Simulation summary

Crystal & Space group & Case & observed & Functional & Result \\
\hline
BiNi3O6 & #146 & - & - & r2SCAN+U+rVV10 & largest atomic moment 1.71 μB; magnetisation 0.11 T; size of the spin polarisation at Fermi level 100 %; lead of parallel spins over the best other order -7 meV per magnetic atom \\
Na4MnO4 & #63 & - & - & r2SCAN+U & formation energy -1.6 eV per atom \\
AgAlO2 & I-42d & (110) surface & - & DFT (r2SCAN) & surface energy 1.5 J/m² \\
BiCu4O3 & #125 & - & - & r2SCAN+rVV10 & formation energy -0.5 eV per atom \\
MgGa2GeN4 & Cmc21 & - & - & DFT (r2SCAN) & formation energy -0.7 eV per atom \\
Zr3N4 & #12 & non-spin-polarized & Zr3N4 (cubic (c-Zr3N4), I-43d): density = 7.15 g/cm³ & DFT (r2SCAN) & density 5.75 g/cm³; cohesive energy 6.97 eV/atom \\
MgBeAl4Si2N8 & #6 & - & - & DFT (r2SCAN) & calculated band gap 5.2 eV \\
ZrMnPd6(112) & #123 & - & - & DFT (r2SCAN) & work function 4.6 eV \\
Ta2Au2Ge & #139 & - & - & DFT (r2SCAN) & volume 17 Å³ per atom \\
Li2AlBO4 & #82 & - & Li2AlBO4 (P21/c): volume = 10.18 Å³/atom (293 K, diffraction) & DFT (r2SCAN) & volume 9 Å³ per atom \\
monoclinic tridymite (SiO2) & Cc & - & SiO2 (P42/mnm): optical gap = 8.75 eV (single crystal, 290 K, optical absorption threshold); SiO2 (amorphous, fused quartz glass): density = 2.2 g/cm³ (293 K) & PBE0 & calculated least direct gap 8.20 eV; density 2.16 g/cm³; energy above competing phases -374 meV/atom \\
Cs2LiCl3 & #62 & - & - & r2SCAN0 & calculated least direct gap 7.44 eV; density 3.15 g/cm³; energy above competing phases 8 meV/atom \\
AlTa3N6 & Ia-3 & - & - & DFT (r2SCAN) & density 9.77 g/cm³; energy above competing phases 89 meV/atom; cohesive energy 6.88 eV/atom \\
Mg3CrTi2N6 & P2/c & double counting: fixed, bands: r2scan, kelvin: 600 & - & r2SCAN+DMFT at 600 K with a fixed double counting, paramagnetic & paramagnet's gap by DMFT 0.0 eV; paramagnet's largest lasting local moment along one axis by DMFT 1.54 μB; largest instantaneous local moment along one axis by DMFT 2.32 μB \\
BeCN2 & #36 & - & - & r2SCAN+rVV10 & volume 7 Å³ per atom \\
LuSiBr6 & #162 & - & - & r2SCAN+rVV10 & density 4.24 g/cm³; cohesive energy 3.73 eV/atom \\